First-principles data

Task: estimate the DFT-PBEsol result for CuGa₃P₂S₂ (space group P-4m2).
Answer: E_form -0.50 eV atom⁻¹

Task: estimate the PET-MAD-S 1.6 (machine-learned potential) result for WIr₂In (space group P4/mmm).
Answer: shear modulus (VRH average) 99.25 GPa, Young's modulus E in the Hill approximation 258.1 GPa, stiffness matrix element C11 401.0 GPa, stiffness matrix element C12 127.7 GPa, stiffness matrix element C13 127.1 GPa and stiffness matrix element C33 373.6 GPa

Q: What does DFT-r2SCAN give for Mg₅ZnO₆ (space group P4/mmm) (at 4.5 GPa)?
A: The average κ_L at room temperature is 28.62 W m-1 K-1, the phonon thermal conductivity perpendicular to the c-axis at room temperature is 33.17 W m-1 K-1, the lattice thermal conductivity parallel to c (300 K) is 19.51 W m-1 K-1 and the orientation-averaged phonon thermal conductivity at room temperature for isotopically pure material is 30.50 W m-1 K-1.

Q: What does r2SCAN+D3(BJ)-ATM give for Rh₂Pt (space group Immm)?
A: The average DOS within approximately ±0.2 eV of the Fermi level is 1.540 states/eV per atom, the average band velocity magnitude at E_F is 4.145 10⁵ m/s, the direction-averaged ω_p is 8.963 eV and the ρ_0λ averaged over transport directions is 3.447 10⁻¹⁶ Ω m².

Task: estimate the PET-OMat-S (machine-learned potential) result for NaZnBi (space group P6₃mc).
Answer: E_form -0.18 eV atom⁻¹

Q: What does DFT-HSE06 give for TaIr₂In (space group I4/mmm)?
A: The calculated energy gap is 0.00 eV.

Q: What does PBE0 give for CdZnSi₂As₄ (space group I-4) (under biaxial strain of +2% in the (100) plane)?
A: The minimum optical phonon frequency ω_min at the Γ point (imaginary modes negative) is 65.92 cm^-1.

Q: What does PBE0 give for RbMgZnBO3Br2 (space group R3)?
A: The calculated minimum direct energy gap is 6.267 eV, the shear modulus (VRH average) is 13.59 GPa, the Young's modulus E in the Hill approximation is 35.86 GPa, the stiffness matrix element C11 is 84.56 GPa, the stiffness matrix element C12 is 31.71 GPa and the stiffness matrix element C13 is 18.61 GPa.

Q: What does DFT-PBEsol give for L12 ZnPt3 (space group Pm-3m)?
A: The volume per atom is 14.5 Å³ per atom.
As measured, ZnPt3 (Pm-3m) has a volume of 14.75 Å³/atom (diffraction).

Q: What does DFT-r2SCAN give for w-BN (space group P6₃mc) (under biaxial strain of -0.5% in the (11-20) plane)?
A: The a is 2.538 angstrom, the lattice constant c is 4.191 angstrom, the ρ is 3.516 g/cm³, the mean nearest-neighbour distance is 1.555 angstrom, the smallest first-neighbour distance of nitrogen is 1.555 angstrom and the largest N–ligand distance in the first coordination shell is 1.570 angstrom.
In the lab, unstrained BN (wurtzite, P63mc) shows a = 2.55 Å (300 K) and a density of 3.48 g/cm³ (300 K).

Task: estimate the DFT-r2SCAN result for CsK₂InCl₆ (space group R3) (under biaxial strain of -1% in the (0001) plane).
Answer: a 7.641 angstrom, lattice constant c 20.41 angstrom, ρ 2.600 g/cm³, mean nearest-neighbour distance 2.731 angstrom, smallest first-neighbour distance of potassium 3.039 angstrom and largest K–ligand distance in the first coordination shell 3.225 angstrom

Q: What does DFT-HSE06 give for Al₄NP₃ (space group Amm2) (at 4 GPa)?
A: The calculated energy gap is 0.45 eV.

Q: What does HSEsol+SOC give for D023 Pd₃In?
A: The average DOS within approximately ±0.2 eV of the Fermi level is 0.138 states/eV per atom.

Q: What does SOGGA give for MgHg2WN4 (space group I-42m)?
A: The volume per atom is 14.7 Å³ per atom.

Q: What does DFT-HSE06 give for BaCaAu₂Ag₂ (space group P-3m1) (at 4 GPa)?
A: The calculated energy gap is 0.00 eV.

Task: estimate the r2SCANh result for 3R-AgInO₂ ([11-20] axis strained uniaxially by -1%).
Answer: calculated energy gap 1.47 eV
Measurements on unstrained AgInO2 (α, delafossite, R-3m) find a band gap of 1.92 eV.